- O6Ra2SnTi [Fm-3m]: HSE calculated minimum vertical gap between the valence and conduction bands 4.29 eV, density 8.63 g/cm^3, decomposition energy (negative if stable) 12 meV per atom
- LaLi3Nb2O12Ti2 [R3]: HSE calculated minimum vertical gap between the valence and conduction bands 4.07 eV, calculated band gap including spin-orbit coupling 4.03 eV, density 4.89 g/cm^3, decomposition energy (negative if stable) 46 meV per atom
- BeF4LiNa [I-4]: HSE calculated minimum vertical gap between the valence and conduction bands 9.95 eV
- Cu6Mn2S5 [Cc]: HSE calculated minimum vertical gap between the valence and conduction bands 1.95 eV
- AlIn3Se10Ti2 [Cm]: HSE calculated minimum vertical gap between the valence and conduction bands 1.44 eV
- calcite-type AlBO3 [R-3c]: HSE06+D3 calculated minimum vertical gap between the valence and conduction bands 8.12 eV, density 3.67 g/cm^3, decomposition energy (negative if stable) -11 meV per atom
- CuO4TlV [Pna2_1]: r²SCAN+U calculated minimum vertical gap between the valence and conduction bands 1.68 eV, calculated band gap including spin-orbit coupling 1.67 eV
- ZnS [P63mc]: HSE calculated minimum vertical gap between the valence and conduction bands 3.29 eV, density 4.05 g/cm^3, decomposition energy (negative if stable) -604 meV per atom [lab value: ZnS (phase not stated): density 4 g/cm³ (powder, typical pigment grade); ZnS (sphalerite, F-43m): band gap 3.6 eV (at Γ)]
- BaLa2O7W [P2_1/c]: HSE calculated minimum vertical gap between the valence and conduction bands 4.40 eV
- NO2SY3 [P6_3/mmc]: HSE calculated minimum vertical gap between the valence and conduction bands 3.27 eV, density 4.89 g/cm^3, decomposition energy (negative if stable) 102 meV per atom
- Ca5CuO6 [C2/m]: r²SCAN+U calculated minimum vertical gap between the valence and conduction bands 1.65 eV
- As2CaIn4Sb2Sr [P2_1/m]: HSE06+D3 calculated minimum vertical gap between the valence and conduction bands 0.68 eV, density 5.94 g/cm^3, decomposition energy (negative if stable) 43 meV per atom
- Heusler Ru2SnZr: HSE calculated minimum vertical gap between the valence and conduction bands 0.54 eV
- AlGaSb2 [P-4m2]: HSEsol calculated minimum vertical gap between the valence and conduction bands 1.24 eV, calculated band gap including spin-orbit coupling 0.82 eV, density 4.97 g/cm^3, decomposition energy (negative if stable) 4 meV per atom
- cubic gallium(III) nitride: HSE calculated minimum vertical gap between the valence and conduction bands 2.97 eV, calculated band gap including spin-orbit coupling 2.96 eV [lab value: band gap 3.3 eV (zincblende, 0 K), band gap 3.28 eV (zincblende, 0 K)]
- STe4 [P3_221]: HSE calculated minimum vertical gap between the valence and conduction bands 1.13 eV
- cupric chloride [Pnma]: HSE calculated minimum vertical gap between the valence and conduction bands 3.02 eV
- Be3CuGaO5 [P3m1]: HSE calculated minimum vertical gap between the valence and conduction bands 3.67 eV
- HgIn2Te4 [P-42c]: HSE calculated minimum vertical gap between the valence and conduction bands 1.42 eV [lab value: HgIn2Te4 (phase not stated): smallest direct gap 0.94 eV]
- Ba2Bi2Ca [Pnma]: r²SCAN+rVV10 calculated minimum vertical gap between the valence and conduction bands 0.49 eV
- AgGaSTe [I2_12_12_1]: HSE calculated minimum vertical gap between the valence and conduction bands 1.57 eV
- ytterbium monotelluride [P6_3/mmc]: HSE calculated minimum vertical gap between the valence and conduction bands 1.79 eV
- STe8 [C2]: HSE calculated minimum vertical gap between the valence and conduction bands 0.66 eV
- Lu2ScGa3O9 [P63cm]: HSE calculated minimum vertical gap between the valence and conduction bands 4.73 eV, calculated band gap including spin-orbit coupling 4.68 eV
- β-strontium carbodiimide: r²SCANh calculated minimum vertical gap between the valence and conduction bands 5.18 eV, calculated band gap including spin-orbit coupling 4.20 eV, density 3.09 g/cm^3, decomposition energy (negative if stable) -418 meV per atom
- yttrium oxide iodide [Pnma]: HSE calculated minimum vertical gap between the valence and conduction bands 4.46 eV, calculated band gap including spin-orbit coupling 4.16 eV
- Rh5S8Tl [C2/m]: HSE calculated minimum vertical gap between the valence and conduction bands 1.20 eV
- As4Fe2IrNiTaTi3 [Cm]: HSE calculated minimum vertical gap between the valence and conduction bands 1.53 eV
- RuTe2 [P-31m]: HSE calculated minimum vertical gap between the valence and conduction bands 1.09 eV
- thorium nitride fluoride [R-3m]: HSE calculated minimum vertical gap between the valence and conduction bands 3.29 eV [lab value: band gap 3.0 eV (approximate experimental value)]
- As2O8S [Cc]: HSE calculated minimum vertical gap between the valence and conduction bands 3.68 eV
- Mg2ZnSb6 [I4122]: HSE calculated minimum vertical gap between the valence and conduction bands 0.22 eV